crystal  space group  system  theory  remark  result  expt.
rock-salt AlN  -  -  HSE06  -  computed smallest direct gap 7.308 eV  AlN (F-43m): smallest direct gap = 5.93 eV (film, spectroscopic ellipsometry)
VMnCd  I4mm, No. 107  -  optB88-vdW  -  density of states within about 0.2 eV of the Fermi level 0.465 states/eV per atom; mean Fermi velocity 1.815 10⁵ m/s  -
TaNb2S2Se4  P3m1  on the lattice of TaPt2S2Se4  r2SCAN  -  density of states within about 0.2 eV of the Fermi level 0.758 states/eV per atom  -
Ti6PdSn  Pm-3  -  mBEEF  -  formation energy -0.38 eV/atom  -
Ti2Co  I4/mcm  -  LDA  doubtful: it includes the strain energy of another functional's geometry  formation energy -0.30 eV/atom  -
ordered Sr0.5Ca0.5Au  Fm-3m, No. 225  -  LDA  -  formation energy -0.73 eV/atom  -
ScGa2  Cmcm  -  PET-OMAD-S (machine-learned potential)  -  volume 17.8 Å³/atom  ScGa2 (Imma): volume = 18.06 Å³/atom (diffraction)
Ta5Pd2  I4/mmm  +1.6% biaxial strain in the (001) plane  MACE-MPA-0 (machine-learned potential)  without LO-TO splitting  highest zone-center phonon 150 cm-1  -
Li4OBr2  I4/mmm  +1.5% uniaxial strain along [110]  DD-RSH-CAM  -  computed band gap 7.72 eV  -
CaYC4  Cmmm, No. 65  -  HSEsol  -  volume 14.1 Å³/atom  -
FrKBr2  R-3m, No. 166  in the FrKI2 lattice  vdW-DF2  without LO-TO splitting  highest zone-center phonon 84 cm-1  -
Ag2HfZn3  P4/mmm, No. 123  in the Mg2HfZn3 lattice  MS2  -  density of states within about 0.2 eV of the Fermi level 0.446 states/eV per atom  -
SrI2  P-62m  -  r2SCAN+D3(BJ)-ATM  -  formation energy -2.17 eV/atom  SrI2 (Pbca): formation enthalpy = -135.5 kcal/mol, or -1.959 eV/atom (298 K)
SrAlInSnO6  R3, No. 146  (11-20) plane strained biaxially by -1%  PBEsol  -  computed smallest direct gap 2.998 eV  -
Mg6AlGe  P4/mmm  -  LAK  -  computed band gap 0.00 eV  -
Ni3PdIn4  Im-3m, No. 229  -  PBEsol  -  formation energy -0.22 eV/atom  -
Pb2MgN6C6O6  R-3, No. 148  -  PBEsol  doubtful: the cell isn't fully relaxed  bulk modulus 70 GPa  -
Ti6WO12  R-3, No. 148  -  PBEsol  doubtful: two programs disagree under PBEsol  largest spin moment on one atom 0.974 μB  -
ordered CsSnBr0.25Cl2.75  Pm, No. 6  -  rev-vdW-DF2  -  volume 33.1 Å³/atom  -
MgInZr8Ag2  I4/mmm, No. 139  in the MgInZr8Cu2 lattice  r2SCAN  -  mean distance to the nearest neighbour 3.038 Å; mean distance from the Ag site to its 12 nearest neighbours 3.039 Å  -
PdPtAu2Cu2In2  C222  -  HISS  -  density of states within about 0.4 eV of the Fermi level 0.265 states/eV per atom  -
Hf4AuZn  Cmmm, No. 65  -  r2SCAN  -  volume 20.0 Å³/atom  -
BeCdO2  Pmc21  -  HSE06  -  computed smallest direct gap 2.769 eV; energy relative to the Pmn21 structure -25.91 meV/atom  -
InGa2N3  Imm2  -  r2SCAN  -  volume 12.6 Å³/atom  -